DFT results

Task: estimate the PET-OMAD-S (machine-learned potential) result for D022 niobium trialuminide.
Answer: volume 15.7 Å³ per atom

When Cs2PbCl6 (Fm-3m) is measured, the volume is 31.39 Å³/atom (diffraction).
Q: What does DFT (r2SCAN) give for vacancy-ordered double perovskite cesium hexachloroplumbate(IV) (Fm3̄m)?
A: The volume is 32.6 Å³ per atom.

Experiment gives unstrained LiBSiO4 (I-4) a volume of 9.29 Å³/atom (diffraction).
Task: estimate the DFT-PBEsol result for LiBSiO4 (I-4) (-0.8% biaxial strain in the (001) plane).
Answer: volume 9.4 Å³ per atom

Task: estimate the PET-OMat-S (machine-learned potential) result for TiAgRu₂ (I4̄m2).
Answer: volume 15.0 Å³ per atom

Measurements on ZnS (F-43m) at ambient pressure find a volume of 20.51 Å³/atom (diffraction).
Task: estimate the PET-OMAD-S (machine-learned potential) result for cubic zinc sulfide (at 3 GPa).
Answer: volume 18.5 Å³ per atom

Experimentally, unstrained InP (F-43m) has a volume of 25.27 Å³/atom (diffraction).
Task: estimate the DFT-PBEsol result for zinc-blende InP (F-43m) (+3% uniaxial strain along [001]).
Answer: volume 25.6 Å³ per atom

Task: estimate the RPBE result for Nb₂Zr₂CN (P4mm).
Answer: volume 15.4 Å³ per atom

Q: What does PET-OMAD-S (machine-learned potential) give for LaCuSb₂ (P4/nmm)?
A: The volume is 24.0 Å³ per atom.

Q: What does DFT-PBE give for Al₂NP (P3m1)?
A: The volume is 15.3 Å³ per atom.

Q: What does DFT-PBEsol give for AlScIn₂N₄ (R3m)?
A: The volume is 11.2 Å³ per atom.

Task: estimate the DFT-PBEsol result for B2 rhodium aluminide.
Answer: volume 13.1 Å³ per atom

Measurements on BN (F-43m) find a volume of 5.91 Å³/atom (diffraction).
Task: estimate the MACE-MPA-0 (machine-learned potential) result for wurtzite boron nitride.
Answer: volume 5.9 Å³ per atom

Q: What does PET-OMAD-S (machine-learned potential) give for InBAs₂ (P4̄m2)?
A: The volume is 20.1 Å³ per atom.

Measurements on AlN (P63mc) find a volume of 10.43 Å³/atom (diffraction).
Task: estimate the MACE-MPA-0+D3(BJ) (machine-learned potential) result for wurtzite aluminum nitride (P6₃mc).
Answer: volume 10.4 Å³ per atom

Task: estimate the DFT-PBEsol result for GaAlP₂ (P3m1).
Answer: volume 20.3 Å³ per atom

Task: estimate the revPBE result for AgCuSn2 (P-3m1).
Answer: volume 22.5 Å³ per atom

In the lab, ScNi2Ga (Fm-3m) shows a volume of 13.67 Å³/atom (diffraction).
Q: What does PET-OMAD-S (machine-learned potential) give for L21 ScNi₂Ga?
A: The volume is 13.2 Å³ per atom.

Task: estimate the SCAN result for KNa3O2 (Pn-3m).
Answer: volume 16.3 Å³ per atom

In the lab, SnBr4 (P21/c) shows a volume of 38.96 Å³/atom (diffraction).
Task: estimate the PBE+D3(BJ) result for tin(IV) bromide (SnBr₄) (I4/mmm).
Answer: volume 31.8 Å³ per atom

Measurements on unstrained NbC (Fm-3m) find a volume of 11.16 Å³/atom (diffraction).
Q: What does DFT (r2SCAN) give for rock-salt niobium carbide (-1.2% uniaxial strain along [110])?
A: The volume is 11.2 Å³ per atom.

In experiments on In (I4/mmm) at ambient pressure, the volume is 25.49 Å³/atom (diffraction).
Q: What does DFT-PBEsol give for indium (In) (I4/mmm) (at 1 GPa)?
A: The volume is 25.1 Å³ per atom.

In experiments on SiO2 (P42/mnm) at ambient pressure, the volume is 7.77 Å³/atom (300 K, diffraction).
Task: estimate the rigid-ion Morse (force field) result for rutile-type silica (at 2.5 GPa).
Answer: volume 8.3 Å³ per atom

Measurements on unstrained MgS (Fm-3m) find a volume of 17.61 Å³/atom (diffraction).
Q: What does RPBE give for rock-salt magnesium sulfide (-1% biaxial strain in the (001) plane)?
A: The volume is 18.1 Å³ per atom.

In experiments on unstrained Si (Fd-3m), the volume is 20.02 Å³/atom (300 K, diffraction).
Q: What does MS2 give for hexagonal diamond Si (P63/mmc) (+0.5% uniaxial strain along [11-20])?
A: The volume is 20.2 Å³ per atom.